Calculated properties

Q: What does DFT (LDA) give for a free-standing 2D crystal of antimony(III) telluride (+1.6% uniaxial strain along a shortest lattice vector, other dimensions held)?
A: The calculated smallest direct gap is 0.810 eV.

Task: estimate the SevenNet-l3i5 (machine-learned potential) result for SnSe<sub>2</sub>O<sub>6</sub> in Pa-3.
Answer: energy of formation -1.04 eV/atom

Q: What does r²SCAN0 give for Ba2ZrTiO6 in Fm-3m (at 10 GPa)?
A: The calculated smallest direct gap is 5.052 eV.

Task: estimate the DFT (r2SCAN) result for InAlO<sub>3</sub> in P6<sub>3</sub>/mmc.
Answer: calculated band gap 3.04 eV

Task: estimate the PET-OMAD-S (machine-learned potential) result for ZrSnSe<sub>4</sub> in Cmmm (at 1.5 GPa).
Answer: volume 25.8 Å³/atom

Task: estimate the PET-OMat-S+D3(BJ) (machine-learned potential) result for ZnHgI4 in P-4m2 (+2.4% biaxial strain in the (001) plane).
Answer: volume 38.2 Å³/atom

Task: estimate the Stillinger-Weber (force field) result for HgCdSTe in R3m.
Answer: shear modulus (Hill average) 21.06 GPa, Young's modulus (Hill average) 55.10 GPa, elastic constant C11 71.48 GPa, elastic constant C12 30.67 GPa, elastic constant C13 34.74 GPa and elastic constant C33 91.50 GPa

Task: estimate the HSE06@PBE result for a free-standing 2D crystal of Al<sub>2</sub>BN<sub>3</sub> (-2% biaxial strain in its plane).
Answer: electron affinity 1.71 eV

Task: estimate the PET-OMat-S+D3(BJ) (machine-learned potential) result for Cd2ZnCl6 in C2/m.
Answer: shear modulus (Hill average) 11.00 GPa, Young's modulus (Hill average) 28.36 GPa and Poisson's ratio (Hill average) 0.289

Task: estimate the DFT-PBEsol result for Cd<sub>8</sub>SSe<sub>7</sub> in Pm (+4.5% shear strain between [100] and [001]).
Answer: energy relative to the unstrained cell 2.305 meV/atom and shear stress 0.587 GPa

Task: estimate the RPBE result for ZrHfSi<sub>2</sub> in P2<sub>1</sub>/m (remark: doubtful: it includes the strain energy of another functional's geometry).
Answer: energy of formation -0.84 eV/atom

Task: estimate the revTPSS result for Cd<sub>6</sub>As<sub>3</sub>Sb in R-3m.
Answer: density of states within about 0.2 eV of the Fermi level 0.217 states/eV per atom

Task: estimate the DFT-PBEsol result for hafnium orthosilicate in Cmmm (at 5 GPa).
Answer: volume 9.9 Å³/atom
Experiment gives HfSiO4 (I41/amd) at ambient pressure a volume of 10.73 Å³/atom (diffraction).

Task: estimate the DFT (LDA) result for SnGe<sub>2</sub>S<sub>3</sub> in P3m1.
Answer: lowest optical phonon at the zone centre (negative if imaginary) 60.13 cm⁻¹

Q: What does TASK give for Ge2Si3 in C2/m (+1% biaxial strain in the (001) plane)?
A: The calculated band gap is 0.90 eV.

Q: What does PBE+D3 give for Na2BaMgP2O8 in P-3 (-1.5% biaxial strain in the (0001) plane)?
A: The calculated band gap is 5.15 eV.

Q: What does SevenNet-0 (machine-learned potential) give for RhBi2 in P21/c?
A: The volume is 25.5 Å³/atom.
Measurements on it find a volume of 24.14 Å³/atom (diffraction).

Q: What does DFT-PBE give for Ba<sub>3</sub>Cd<sub>2</sub>Sb<sub>4</sub> in C2/m?
A: The shortest distance from Ba to its first shell of neighbours is 3.484 Å and the longest distance from Ba to its first shell of neighbours is 3.834 Å.

Task: estimate the DFT-PBEsol result for CrMn<sub>2</sub>Se<sub>3</sub> in C2/m.
Answer: volume 17.0 Å³/atom

Q: What does DFT-PBE give for cobalt arsenide in Pnma?
A: The calculated band gap is 0.00 eV.
In experiments on it, the band gap is 0 eV (metallic, no gap).

Task: estimate the PET-OMat-S (machine-learned potential) result for NiNb2Se6 in P42/mnm.
Answer: volume 22.3 Å³/atom

Q: What does DFT-PBEsol give for Fe<sub>9</sub>PtPd<sub>2</sub> in P4/mmm (+1% biaxial strain in the (001) plane)?
A: The strain normal to the (001) plane is -1.807 %.

Task: estimate the DFT-PBEsol result for cubic indium(III) phosphide in F-43m (remark: doubtful).
Answer: static permittivity 15.1
When it is measured, the static permittivity is 12.5 (300 K).

Task: estimate the DFT-PBEsol result for InGaAlN<sub>3</sub> in Cm.
Answer: shortest distance from Ga to its first shell of neighbours 1.905 Å and longest distance from Ga to its first shell of neighbours 1.991 Å

Q: What does GLLB-SC give for Hg<sub>2</sub>ZnTe<sub>3</sub> in C2 (+2% biaxial strain in the (001) plane)?
A: The calculated smallest direct gap is 1.420 eV.

Task: estimate the HSE06@PBE result for MgZn3O4 in Pmm2 (-1.5% biaxial strain in the (001) plane).
Answer: calculated band gap 2.89 eV
When Mg0.25Zn0.75O (alloy, wurtzite, P63mc) is measured, the band gap is 3.8 eV (film, 300 K, optical absorption).

Task: estimate the PET-MAD-S 1.6 (machine-learned potential) result for In<sub>2</sub>GaSb<sub>3</sub> in I-4m2.
Answer: lowest optical phonon at the zone centre (negative if imaginary) 46.21 cm⁻¹

Q: What does DFT-PBEsol give for Hf2NbTiO8 in P-42m (-0.75% biaxial strain in the (001) plane) (remark: doubtful: the run may have ended in a false, metastable or unconverged electronic or spin state)?
A: The density of states within about 0.4 eV of the Fermi level is 0.371 states/eV per atom, the largest spin moment on one atom is 0.000 μB, the energy relative to the unstrained cell is 1.814 meV/atom and the mean in-plane stress, positive in tension is -3.091 GPa.

Task: estimate the DFT (r2SCAN) result for sodium scandium tetrafluoride in R-3m.
Answer: energy of formation -3.84 eV/atom

Q: What does DFT (LDA) give for cesium monoantimonide in P6<sub>3</sub>/mmc?
A: The density of states within about 0.2 eV of the Fermi level is 4.110 states/eV per atom, the mean Fermi velocity is 1.002 10⁵ m/s and the energy relative to the P212121 structure is 1104 meV/atom.

Task: estimate the PET-MAD-S 1.6 (machine-learned potential) result for HgZnSSe in P3m1.
Answer: shear modulus (Hill average) 20.20 GPa, Young's modulus (Hill average) 54.20 GPa, elastic constant C11 82.66 GPa, elastic constant C12 44.99 GPa, elastic constant C13 37.77 GPa and elastic constant C33 109.5 GPa

Task: estimate the GFN1-xTB (tight binding) result for Ge<sub>2</sub>Si in C2/m (+0.5% biaxial strain in the (001) plane) (remark: without LO-TO splitting).
Answer: top optical phonon 378 cm-1